Computed values

Crystal  Space group  Case  Theory  Remark  Result  experiment
Pb2HgZnSe4  Pm  -  PBEsol  -  electron effective mass m* 0.46 m0  -
BiHfZr2N4  No. 10  -  HSE06  -  enthalpy of formation -0.90 eV per atom  -
YbNiIn2  No. 63  -3% [010] uniaxial strain  r2SCAN  -  a-axis lattice constant 4.315 Å; cell length b 9.978 Å; c-axis lattice parameter 7.597 Å; mass per unit volume 9.370 g/cm^3; average nearest-neighbor distance 2.694 Å; shortest In–neighbor distance in the first coordination shell 2.653 Å  YbNiIn2 (Cmcm): a = 4.307, b = 10.33, c = 7.581 Å (diffraction, on the paper's own axes)
MnCo2Tl3  No. 123  -  PBEsol+SOC  -  D(E) averaged from about 0.2 eV below to about 0.2 eV above EF 1.117 states/eV per atom; largest single-site spin moment (m_max) 3.740 μB; highest atom-resolved orbital moment mL in absolute value 0.106 μB  -
Cr2P  No. 62  -  PBEsol  -  volume per atom 11.5 Å³ per atom  Cr2P (Imm2): volume = 12.10 Å³/atom (diffraction)
ScGa2AlN4  No. 6  strained +4.5% in shear between [100] and [010]  r2SCAN  -  average nearest-neighbor distance 1.930 Å; shortest Sc–neighbor distance in the first coordination shell 2.024 Å; longest center-to-vertex distance in the Sc coordination polyhedron 2.141 Å  -
HfTiCoSi2  No. 119  -  r2SCAN  -  D(E) averaged from about 0.2 eV below to about 0.2 eV above EF 0.660 states/eV per atom; spin polarization near the Fermi level 31.95 %; largest single-site spin moment (m_max) 1.354 μB  -
CsCa2BiO5  No. 71  -  MACE-MPA-0 (machine-learned potential)  -  volume per atom 16.8 Å³ per atom  -
Mn2Li3Au3  Pmmm  -  LDA  not the ground state  total magnetic moment per atom 0.97 μB per atom  -
COS  No. 160  (10-10) plane strained biaxially by +2%  HSE06+BSE  -  binding energy of the lowest zero-momentum exciton 4.297 eV; E_opt (first bright exciton) 4.851 eV  -
ScMn2Al5  No. 139  (001) plane strained biaxially by +1.6%  TM  -  total magnetic moment per atom 0.00 μB per atom  -
V4Rh4As3P  No. 6  keeping the Nb4Rh4As3P lattice  r2SCAN  -  average nearest-neighbor distance 2.470 Å; average distance from the V site to its first coordination shell 2.903 Å  -
CrFe3Se4  No. 215  -  r2SCAN+SOC  doubtful  D(E) averaged from about 0.2 eV below to about 0.2 eV above EF 0.846 states/eV per atom; largest single-site spin moment (m_max) 3.212 μB; highest atom-resolved orbital moment mL in absolute value 0.088 μB  -
Co4PdNi  No. 8  -  MACE-MPA-0 (machine-learned potential)  -  arithmetic mean of the Voigt and Reuss shear moduli 97.35 GPa; E_VRH 249.8 GPa; Poisson's ratio (Voigt–Reuss–Hill average) 0.283; polycrystalline longitudinal elastic wave velocity vl 5.855 km/s; transverse acoustic velocity vT in polycrystalline form 3.222 km/s; Debye characteristic temperature from elastic data 469.2 K  -
Sr2Cu2CdO2Se2  No. 139  keeping the Sr2Cu2ZnO2Se2 lattice  HSE06  doubtful  calculated minimum direct energy gap 1.756 eV  -
Mg4Zr3TiO12  No. 123  pressure: 2 GPa  AM05  -  hole eff. mass (directional harmonic avg.) 1.669 m0  -